As measured, ClFPb (P4/nmm) at ambient pressure has a volume of 20.40 Å³/atom (diffraction).
Task: estimate the PBEsol result for matlockite (ClFPb) (pressure: 6 GPa).
Answer: average volume per atom 18 Å³/atom

Q: What does PBE+D3(BJ) give for Sn4S7Se [Pm] (+3% uniaxial strain along [100])?
A: The longest center-to-vertex distance in the Sn coordination polyhedron is 2.729 angstrom and the mean ε_trans is -0.845 %.

Q: What does PBE give for hexagonal Cu₂SeTe [P6̄m2] (uniaxial [0001] strain of +1.6%, laterally clamped)?
A: The calculated bandgap energy is 0.0 eV.

Task: estimate the LDA result for trigonal CHfN₅W₅ [P3m1].
Answer: near-Fermi-level density of states (DOS, window half-width ≈ 0.4 eV) 0.373 states/eV per atom

As measured, HfC (Fm-3m) has a = 4.638 Å and a density of 12.67 g/cm³ (fcc).
Q: What does PBE give for NaCl-type hafnium carbide?
A: The cell length a is 4.657 angstrom, the volumetric mass density is 12.53 g cm⁻³, the average distance from each atom to its closest neighbor is 2.328 angstrom, the shortest C–neighbor distance in the first coordination shell is 2.328 angstrom and the longest center-to-vertex distance in the C coordination polyhedron is 2.328 angstrom.

Q: What does PBEsol give for orthorhombic TaTiW₂ [Cmm2]?
A: The calculated bandgap energy is 0.0 eV.

Task: estimate the SevenNet-l3i5 (machine-learned potential) result for hexagonal AlN₃Nb₂ [P6̄m2].
Answer: lowest Γ-point phonon frequency excluding acoustic modes (imaginary reported as negative) -79.97 cm⁻¹

Q: What does MACE-MPA-0 (machine-learned potential) give for hexagonal As₂LaRu₃ [P6/mmm]?
A: The bulk modulus is 155 GPa.

Q: What does MACE-MPA-0 (machine-learned potential) give for orthorhombic Al₃InNi₂ [Fmm2]?
A: The average volume per atom is 15 Å³/atom.

Q: What does PBE+D3(BJ) give for monoclinic CdO₆Sn₅ [Cm] (uniaxial strain ε = +1.5% along [100])?
A: The calculated bandgap energy is 0.3 eV.

Task: estimate the PBEsol result for orthorhombic CaPbS₆Zr₂ [Pmm2] (remark: doubtful).
Answer: directionally averaged hole effective mass (harmonic mean) 0.750 m₀

Task: estimate the PET-MAD-S 1.6 (machine-learned potential) result for orthorhombic silver tetrafluoroborate [Cmcm] (remark: without LO-TO splitting).
Answer: maximum zone-center phonon frequency (no LO-TO splitting) 1051 cm⁻¹

Q: What does PBEsol give for monoclinic Hg₂Te₃Zn [C2] ((100) biaxial strain, ε_∥ = +2%, ε_⊥ = 0) (remark: without LO-TO splitting)?
A: The maximum zone-center phonon frequency (no LO-TO splitting) is 190 cm⁻¹.

Task: estimate the LDA result for TeI2 [P42/mnm] (at 2 GPa).
Answer: average volume per atom 39 Å³/atom

Task: estimate the rVV10 result for Mn2SbPSe6 [R3] (-1.2% biaxial strain in the (0001) plane).
Answer: cell length a 6.480 angstrom, unit cell dimension c 19.82 angstrom, volumetric mass density 5.088 g cm⁻³, average distance from each atom to its closest neighbor 2.464 angstrom, shortest Se–neighbor distance in the first coordination shell 2.317 angstrom and longest center-to-vertex distance in the Se coordination polyhedron 2.732 angstrom

Q: What does Tersoff (force field) give for trigonal C₅Si [P3m1] ((0001) biaxial strain, ε = -0.75%) (remark: doubtful: it relaxed to a cell whose proportions differ from the given one's by over 8%)?
A: The strain-induced change in total energy is 14.54 meV atom⁻¹ and the mean in-plane stress (negative in compression) is -33.97 GPa.

Task: estimate the LDA+U result for a two-dimensional crystal of vanadium(III) chloride (remark: not the ground state; doubtful: the run may have ended in a false, metastable or unconverged electronic or spin state).
Answer: WF 6.5 eV

Task: estimate the SevenNet-0 (machine-learned potential) result for monoclinic Al₂GaInO₆ [Cm].
Answer: Hill-averaged shear modulus G_H 49.52 GPa and VRH-averaged elastic modulus E 133.5 GPa

Task: estimate the PBEsol result for a two-dimensional crystal of yttrium chloride.
Answer: cell length a 6.848 angstrom, average distance from each atom to its closest neighbor 2.626 angstrom and thickness between the outermost atoms 2.976 angstrom

Q: What does PBE give for tetragonal NbO₄Ti [I4̄m2]?
A: The near-Fermi-level density of states (DOS, window half-width ≈ 0.2 eV) is 0.584 states/eV per atom, the spin polarisation of the electronic states near the Fermi level is 71.87 %, the largest atomic spin magnetic moment is 0.356 μ_B and the relative total energy (Pmn21 phase taken as zero) is 9.65 meV atom⁻¹.

Q: What does PBE give for CaAl2HfO6 [R32] (remark: without LO-TO splitting)?
A: The maximum zone-center phonon frequency (no LO-TO splitting) is 762 cm⁻¹.

Task: estimate the r²SCAN result for trigonal As₂MnO₆ [P3̄1m].
Answer: largest atomic spin magnetic moment 4.486 μ_B

Q: What does MACE-MPA-0 (machine-learned potential) give for trigonal Al₁₀NbW [P312] (remark: without LO-TO splitting)?
A: The maximum zone-center phonon frequency (no LO-TO splitting) is 347 cm⁻¹.

Q: What does PBEsol give for anatase TiO2 [I41/amd] (+2.4% uniaxial strain along [001])?
A: The lowest Γ-point phonon frequency excluding acoustic modes (imaginary reported as negative) is 143.7 cm⁻¹.

Q: What does HSE03 give for epsilon-VPO5 [Cc]?
A: The calculated bandgap energy is 3.0 eV.

Q: What does PBE+U give for monoclinic CoO₆TiY₂ [P2₁/c]?
A: The cell length a is 7.779 angstrom, the unit cell dimension b is 5.293 angstrom, the unit cell dimension c is 5.632 angstrom and the cell angle beta (conventional cell) is 90.80 degrees.

Q: What does HSEsol give for double perovskite Ba₂CdO₆Os (pressure: 3 GPa)?
A: The calculated bandgap energy is 0.0 eV.

In the lab, GaIrLi2 (Fm-3m) shows a volume of 13.77 Å³/atom (diffraction).
Q: What does r²SCAN give for cubic GaIrLi₂ [F4̄3m]?
A: The average volume per atom is 13 Å³/atom.

Q: What does PET-OMAD-S (machine-learned potential) give for monoclinic AlInN₂ [P2/m] (P2/m-type order, 67% pairs of dissimilar atoms)?
A: The average volume per atom is 11 Å³/atom.

Q: What does HSE06@PBE give for orthorhombic CaF₄Mg [Cmmm] (uniaxial strain ε = +1.2% along [100])?
A: The calculated bandgap energy is 8.9 eV.

Task: estimate the PBE result for rhombohedral Ga₃InO₆ [R3] (uniaxial strain ε = +1.2% along [0001]).
Answer: mean ε_trans -0.259 %

Q: What does PET-OMAD-S (machine-learned potential) give for PbGeSTe [Pmm2]?
A: The average volume per atom is 27 Å³/atom.